r2SCAN predicts that the (11-20) surface of Cs3RbK2Sb2 [#156] (slab thickness = 6.1 Å) has an electron affinity (EA) of 1.50 eV.

LDA predicts that a neutral Ag interstitial (Ag_i) in Ca5Ag [#12] (36-atom supercell, Ag-rich conditions) (remark: doubtful: it includes the strain energy of another functional's geometry) has a defect formation enthalpy ΔH_f of -0.63 eV.

LDA gives the (010) surface of Hg3Zn2SeTe4 [#44] (slab thickness = 8.9 Å) (remark: doubtful: it includes the strain energy of another functional's geometry) a γ_surf of 0.31 J m-2.

PBEsol gives a neutral Al vacancy (13-fold site) in RuGa2Al6 [P31m] (27-atom cell) a near-Fermi-level density of states (DOS, window half-width ≈ 0.4 eV) of 0.336 states/eV per atom.

r2SCAN+D3(BJ)-ATM gives RuPt [P4/nmm] a near-Fermi-level density of states (DOS, window half-width ≈ 0.2 eV) of 0.829 states/eV per atom and a mean Fermi velocity ⟨v_F⟩ of 5.510 10⁵ m/s.

WC predicts that CaZnSi2N4 [#82] has an E_f of -1.02 eV atom⁻¹.

HISS gives an ultrathin sheet of Pt2SSe3 (remark: doubtful) an IP of 6.73 eV.

HSE06 gives a neutral Te vacancy (V_Te) (site 3 of 3) in CsRbTe3 [#9] (30-atom simulation cell) a theoretical largest E_g near the Fermi energy of 1.018 eV and a theoretical occupied-unoccupied gap of 1.018 eV.

rVV10 gives an ultrathin sheet of CuSO4 (cupric sulfate) [#11] (3L) (remark: not the ground state) a conduction-band effective mass of 4.91 m0.

PBEsol gives a Cl-on-S substitution (Cl_S) in a sheet of TaSSe (1 of 12 replaced) a substitution energy E_sub of -0.63 eV.

TM gives SrPtTeO6 [#149] a conduction-band effective mass of 2.62 m0.

B3PW91 predicts that α-bismuth(I) iodide has a theoretical largest E_g near the Fermi energy of 1.531 eV and a theoretical occupied-unoccupied gap of 1.531 eV. As measured, it has a band gap of 0.17 eV (roughly, a direct gap, at 80 K, by angle-resolved photoemission, on a single crystal).

HSE06+D3(BJ) predicts that a Pb-on-Cu substitution (Pb_Cu) in CuAu-ordered copper aluminum selenide [#115] (1 of 8 replaced) (remark: doubtful: it includes the strain energy of another functional's geometry) has a substitution energy E_sub of 2.74 eV.

r2SCAN gives Pd substituting for Fe in L12 Fe3Ga [Pm-3m] (1 in 24) a near-Fermi-level density of states (DOS, window half-width ≈ 0.4 eV) of 0.436 states/eV per atom, a near-E_F spin polarization of -46.40 %, a net μ_spin per cell of 55.95 μ_B and a maximum local spin moment of 2.604 μ_B.

HISS gives TiAuAl [#216] a theoretical electronic band gap of 1.13 eV.

PBEsol predicts that MgPtIn [#107] has an E_f of -0.53 eV atom⁻¹.

r2SCAN gives a neutral vanadium vacancy (Vac_V) in Ta3TiVC5 [#160] (40-atom host supercell, chemical potentials taken from the elemental phases) a defect formation enthalpy ΔH_f of 4.53 eV.

r2SCAN-L predicts that the (11-20) surface of CsNaCd2Sb2 [P-3m1] (9.7 Å film) (remark: doubtful: it includes the strain energy of another functional's geometry) has a γ_surf of 0.26 J m-2.

PBEsol+DMFT gives Zr7TiSi4 [#38] a largest lasting magnetic moment of any d shell in the paramagnetic regime of 0.104 μ_B, a maximum equal-time d-shell moment of 1.625 μ_B and a m*/m_band of 1.034.

HSE06 gives TlIn3Sc4O8 [#6] a volume of 17.4 Å^3/atom.

r2SCAN gives TaIrNiZn [I-4m2] a theoretical electronic band gap of 0.00 eV.

SOGGA predicts that the (11-20) surface of Pt2NiAgAl6 [P3m1] (8.4 Å film) has a near-Fermi-level density of states (DOS, window half-width ≈ 0.2 eV) of 0.341 states/eV per atom.

HSE06 predicts that a W-on-Nb substitution (W_Nb) (site 2 of 2) in HfNb2Mo3N6 [#149] (1 of 6 replaced) (remark: doubtful: it includes the strain energy of another functional's geometry) has a substitution energy E_sub of 1.89 eV.

HISS gives a (001)-oriented film of Sc2TaNbGe2 (approximately 15 Å thick) a theoretical electronic band gap of 0.00 eV.